{"compound": "α-manganese sulfide", "system": "at 3 GPa", "method": "DFT (PBE)", "remark": "not the ground state; without LO-TO splitting", "highest Γ-point phonon frequency [cm^-1]": 252, "lab value": "MnS (rock salt, Fm-3m) at ambient pressure: highest zone-centre phonon = 185 cm⁻¹ (infrared reflectance)"}
{"compound": "Mg2PBr", "space_group": "P-6m2, No. 187", "method": "DFT (PBEsol)", "remark": "without LO-TO splitting", "highest Γ-point phonon frequency [cm^-1]": 272}
{"compound": "Pd2Ni2SiGe3", "space_group": "Pm, No. 6", "method": "MACE-MPA-0 (machine-learned potential)", "remark": "without LO-TO splitting", "highest Γ-point phonon frequency [cm^-1]": 338}
{"compound": "SnSi4C5", "space_group": "P3m1, No. 156", "method": "DFT (PBE)", "remark": "without LO-TO splitting", "highest Γ-point phonon frequency [cm^-1]": 904}
{"compound": "tetragonal lithium indium oxide", "system": "-3.6% biaxial strain in the (001) plane, other dimensions held", "method": "PET-MAD-S 1.6 (machine-learned potential)", "remark": "without LO-TO splitting", "highest Γ-point phonon frequency [cm^-1]": 686}
{"compound": "CsCl-type TiFe", "system": "+3.6% biaxial strain in the (001) plane, other dimensions held", "method": "r2SCAN meta-GGA", "remark": "without LO-TO splitting", "highest Γ-point phonon frequency [cm^-1]": 228}
{"compound": "Na2LaNdO4", "space_group": "I-4m2, No. 119", "method": "MACE-MPA-0 (machine-learned potential)", "remark": "without LO-TO splitting", "highest Γ-point phonon frequency [cm^-1]": 360}
{"compound": "KNaGa2Te4", "space_group": "I422, No. 97", "system": "+1% uniaxial strain along [110]", "method": "DFT (PBEsol)", "remark": "without LO-TO splitting", "highest Γ-point phonon frequency [cm^-1]": 223}
{"compound": "L12 LaSn3", "space_group": "Pm-3m", "system": "+2.25% uniaxial strain along [001]", "method": "PET-MAD-S 1.6 (machine-learned potential)", "remark": "without LO-TO splitting", "highest Γ-point phonon frequency [cm^-1]": 127}
{"compound": "Pb2Sn2S3Se", "space_group": "R3m, No. 160", "method": "DFT-LDA", "remark": "without LO-TO splitting", "highest Γ-point phonon frequency [cm^-1]": 233}
{"compound": "rutile tin dioxide", "system": "+0.8% uniaxial strain along [001]", "method": "rigid-ion Morse (force field)", "remark": "without LO-TO splitting", "highest Γ-point phonon frequency [cm^-1]": 856, "lab value": "unstrained SnO2 (P42/mnm): highest zone-centre phonon = 781 cm⁻¹ (Raman)"}
{"compound": "LaAg2", "space_group": "P6/mmm", "system": "on the lattice of LaZn2", "method": "r2SCAN meta-GGA", "remark": "without LO-TO splitting", "highest Γ-point phonon frequency [cm^-1]": 192}
{"compound": "CaF2-type cobalt disilicide", "system": "-1% uniaxial strain along [111]", "method": "DFT (PBEsol)", "remark": "without LO-TO splitting", "highest Γ-point phonon frequency [cm^-1]": 353}
{"compound": "titanium monosilicide", "space_group": "Cmmm, No. 65", "system": "+1% biaxial strain in the (010) plane, other dimensions held", "method": "MACE-MPA-0 (machine-learned potential)", "remark": "without LO-TO splitting", "highest Γ-point phonon frequency [cm^-1]": 351}
{"compound": "half-Heusler YNiBi", "space_group": "F-43m, No. 216", "system": "-3% biaxial strain in the (001) plane", "method": "PET-OMAD-S (machine-learned potential)", "remark": "without LO-TO splitting", "highest Γ-point phonon frequency [cm^-1]": 206}
{"compound": "HfTiN2", "space_group": "P-3m1, No. 164", "method": "SevenNet-0 (machine-learned potential)", "remark": "without LO-TO splitting", "highest Γ-point phonon frequency [cm^-1]": 639}
{"compound": "boron nitride", "space_group": "Fmm2, No. 42", "system": "+2.4% uniaxial strain along [100], other dimensions held", "method": "GFN1-xTB (tight binding)", "remark": "without LO-TO splitting", "highest Γ-point phonon frequency [cm^-1]": 1202, "lab value": "unstrained BN (hexagonal, AA' stacking, P63/mmc): highest zone-centre phonon = 1367 cm⁻¹ (infrared spectroscopy)"}
{"compound": "L12 La3In", "space_group": "Pm-3m, No. 221", "system": "+2% biaxial strain in the (110) plane", "method": "DFT (PBE)", "remark": "without LO-TO splitting", "highest Γ-point phonon frequency [cm^-1]": 100}
{"compound": "AlNO4", "space_group": "P3121, No. 152", "method": "SevenNet-0 (machine-learned potential)", "remark": "without LO-TO splitting", "highest Γ-point phonon frequency [cm^-1]": 990}
{"compound": "B1 potassium fluoride", "system": "+2.4% biaxial strain in the (111) plane", "method": "DFT (PBE)", "remark": "without LO-TO splitting", "highest Γ-point phonon frequency [cm^-1]": 155, "lab value": "unstrained KF (Fm-3m): highest zone-centre phonon = 185.8 cm⁻¹"}
{"compound": "InSbSe3", "space_group": "R3m, No. 160", "system": "+0.75% biaxial strain in the (0001) plane", "method": "MACE-MPA-0+D3(BJ) (machine-learned potential)", "remark": "without LO-TO splitting", "highest Γ-point phonon frequency [cm^-1]": 213}
{"compound": "In2SeS", "space_group": "P-6m2, No. 187", "method": "rev-vdW-DF2", "remark": "without LO-TO splitting", "highest Γ-point phonon frequency [cm^-1]": 268}
{"compound": "MoHf2C3", "space_group": "P63mc, No. 186", "method": "PET-OMat-S (machine-learned potential)", "remark": "without LO-TO splitting", "highest Γ-point phonon frequency [cm^-1]": 678}
{"compound": "B2 cesium chloride", "method": "DFT (PBEsol)", "remark": "without LO-TO splitting", "highest Γ-point phonon frequency [cm^-1]": 94, "lab value": "CsCl (Pm-3m): highest zone-centre phonon = 101 cm⁻¹ (film, far-infrared transmission)"}
{"compound": "Lu4As3P", "space_group": "Pm-3m, No. 221", "method": "PET-MAD-S 1.6 (machine-learned potential)", "remark": "without LO-TO splitting", "highest Γ-point phonon frequency [cm^-1]": 247}
{"compound": "GaAlBi2", "space_group": "P3m1, No. 156", "method": "MACE-MPA-0 (machine-learned potential)", "remark": "without LO-TO splitting", "highest Γ-point phonon frequency [cm^-1]": 242}
{"compound": "RbBiO2", "space_group": "C2/c", "method": "r2SCAN meta-GGA", "remark": "without LO-TO splitting", "highest Γ-point phonon frequency [cm^-1]": 554}
{"compound": "NbMoRh6", "space_group": "P-6m2, No. 187", "method": "SevenNet-0 (machine-learned potential)", "remark": "without LO-TO splitting", "highest Γ-point phonon frequency [cm^-1]": 189}
{"compound": "rosiaite-type strontium metaantimonate", "method": "DFT (PBE)", "remark": "without LO-TO splitting", "highest Γ-point phonon frequency [cm^-1]": 629}
{"compound": "Sc4In3N7", "space_group": "C2/m, No. 12", "method": "r2SCAN meta-GGA", "remark": "without LO-TO splitting", "highest Γ-point phonon frequency [cm^-1]": 590}
{"compound": "GeSi3", "space_group": "P3m1, No. 156", "system": "+1.2% biaxial strain in the (0001) plane", "method": "GFN1-xTB (tight binding)", "remark": "without LO-TO splitting", "highest Γ-point phonon frequency [cm^-1]": 425, "lab value": "Si0.75Ge0.25 (diamond-type random alloy, Fd-3m): highest zone-centre phonon = 502 cm⁻¹ (film, 300 K, Raman scattering)"}
{"compound": "Ni6Al2BiSb", "space_group": "Pmm2, No. 25", "method": "MACE-MPA-0 (machine-learned potential)", "remark": "without LO-TO splitting", "highest Γ-point phonon frequency [cm^-1]": 296}